Simulation summary

MnCoAs (P4/nmm) by r²SCAN => largest atomic magnetic moment 3.75 Bohr magnetons, volume magnetization μ$_{0M}$ 0.00 T, Fermi-level spin polarization magnitude 0.00 %, E(lowest non-FM order) − E(FM) -76 meV per magnetic atom
Fe$_{4}$Co$_{3}$Ni (P2/m) by r²SCAN => largest atomic magnetic moment 3.11 Bohr magnetons, volume magnetization μ$_{0M}$ 2.33 T, Fermi-level spin polarization magnitude 34 %, E(lowest non-FM order) − E(FM) 25 meV per magnetic atom
Zn$_{7}$Fe$_{22}$O$_{40}$ (P1) by r2SCAN+U => largest atomic magnetic moment 4.00 Bohr magnetons, volume magnetization μ$_{0M}$ 1.09 T, E(lowest non-FM order) − E(FM) -121 meV per magnetic atom
Co$_{6}$PdPt (Fm$\bar{3}$m) by r²SCAN => largest atomic magnetic moment 2.12 Bohr magnetons, volume magnetization μ$_{0M}$ 1.52 T, Fermi-level spin polarization magnitude 63 %, E(lowest non-FM order) − E(FM) 168 meV per magnetic atom
Fe$_{4}$Ru$_{2}$O$_{11}$ (Cc) by r2SCAN+U => largest atomic magnetic moment 3.85 Bohr magnetons, volume magnetization μ$_{0M}$ 0.00 T
BaCr$_{5}$Fe$_{3}$ (P$\bar{3}$m1) by r²SCAN => largest atomic magnetic moment 2.98 Bohr magnetons, volume magnetization μ$_{0M}$ 0.00 T, Fermi-level spin polarization magnitude 0.00 %
Mn$_{2}$AlO$_{2}$F$_{3}$ (Pca2$_{1}$) by r2SCAN+U => largest atomic magnetic moment 4.21 Bohr magnetons, volume magnetization μ$_{0M}$ 0.00 T, E(lowest non-FM order) − E(FM) -17 meV per magnetic atom
TiCr2In (P4/nmm) by r²SCAN => largest atomic magnetic moment 2.54 Bohr magnetons, volume magnetization μ$_{0M}$ 0.00 T, Fermi-level spin polarization magnitude 0.00 %
lanthanum titanium trioxide (P4/mbm) by r2SCAN+U => largest atomic magnetic moment 0.60 Bohr magnetons, volume magnetization μ$_{0M}$ 0.00 T, E(lowest non-FM order) − E(FM) -68.2 meV per magnetic atom; vs experiment: LaTiO3 (orthorhombically distorted perovskite, Pnma): ordered moment 0.46 μB (for Ti, neutron scattering); LaTiO3 (phase not stated): saturation moment per atom 0.0014 μB (4.2 K, weak ferromagnet)
chromium(II) sulfide (P2$_{1}$/c) by HSE => largest atomic magnetic moment 3.40 Bohr magnetons, volume magnetization μ$_{0M}$ 0.00 T; vs experiment: CrS (C2/c): ordered moment 3.4 μB (for Cr, 77 K)
LiCo$_{2}$Rh (P4mm) by r²SCAN => largest atomic magnetic moment 2.24 Bohr magnetons, volume magnetization μ$_{0M}$ 1.12 T, Fermi-level spin polarization magnitude 55 %, E(lowest non-FM order) − E(FM) 38 meV per magnetic atom
Na4IrO4 (I4/m) by r²SCAN => largest atomic magnetic moment 1.17 Bohr magnetons, volume magnetization μ$_{0M}$ 0.00 T, E(lowest non-FM order) − E(FM) -9 meV per magnetic atom
In4WO5 (P2/c) by r²SCAN (remark: the magnetic order is undecided) => largest atomic magnetic moment 0.17 Bohr magnetons, volume magnetization μ$_{0M}$ 0.02 T, Fermi-level spin polarization magnitude 31 %, E(lowest non-FM order) − E(FM) 0.0 meV per magnetic atom
Li3MgNiCrMo2O8 (C222) by r2SCAN+U => largest atomic magnetic moment 2.51 Bohr magnetons, volume magnetization μ$_{0M}$ 0.00 T, E(lowest non-FM order) − E(FM) -85 meV per magnetic atom
VSnAs$_{2}$ (P$\bar{1}$) by r2SCAN+rVV10 => largest atomic magnetic moment 1.73 Bohr magnetons, volume magnetization μ$_{0M}$ 0.00 T, Fermi-level spin polarization magnitude 0.00 %, E(lowest non-FM order) − E(FM) -53 meV per magnetic atom
MgTi$_{3}$V$_{9}$O$_{16}$ (R$\bar{3}$m) by r2SCAN+U => largest atomic magnetic moment 2.15 Bohr magnetons, volume magnetization μ$_{0M}$ 0.00 T, E(lowest non-FM order) − E(FM) -216 meV per magnetic atom
Ni5HfO4(BO3)2 (Pnma) by r2SCAN+U => largest atomic magnetic moment 1.70 Bohr magnetons, volume magnetization μ$_{0M}$ 0.00 T, E(lowest non-FM order) − E(FM) -16 meV per magnetic atom
Sc4CoPd3Bi4 (P-43m) by r2SCAN+rVV10 (remark: the magnetic order is undecided) => largest atomic magnetic moment 0.75 Bohr magnetons, volume magnetization μ$_{0M}$ 0.02 T, Fermi-level spin polarization magnitude 65 %, E(lowest non-FM order) − E(FM) 4 meV per magnetic atom
MnTe (F-43m) by r²SCAN => largest atomic magnetic moment 4.36 Bohr magnetons, volume magnetization μ$_{0M}$ 0.00 T, E(lowest non-FM order) − E(FM) -100 meV per magnetic atom; vs experiment: MnTe (NiAs type, P63/mmc): ordered moment 5 μB (for Mn)
MnNb$_{2}$N$_{3}$ (P6$_{3}$/mmc) by r²SCAN => largest atomic magnetic moment 3.40 Bohr magnetons, volume magnetization μ$_{0M}$ 0.00 T, Fermi-level spin polarization magnitude 0.00 %, E(lowest non-FM order) − E(FM) -74 meV per magnetic atom
Sr$_{2}$LaSi (P2$_{1}$/c) by r²SCAN => largest atomic magnetic moment 0.10 Bohr magnetons, volume magnetization μ$_{0M}$ 0.00 T, Fermi-level spin polarization magnitude 0.00 %
NiFeAl2S5 (P2/m) by r2SCAN+rVV10 => largest atomic magnetic moment 3.37 Bohr magnetons, volume magnetization μ$_{0M}$ 0.00 T
Ti$_{3}$Mn (Fm$\bar{3}$m) by r²SCAN => largest atomic magnetic moment 3.39 Bohr magnetons, volume magnetization μ$_{0M}$ 0.22 T, Fermi-level spin polarization magnitude 74 %
NiMn$_{2}$O$_{6}$ (P4$_{2}$/mnm) by r2SCAN+U => largest atomic magnetic moment 2.47 Bohr magnetons, volume magnetization μ$_{0M}$ 0.00 T, E(lowest non-FM order) − E(FM) -22 meV per magnetic atom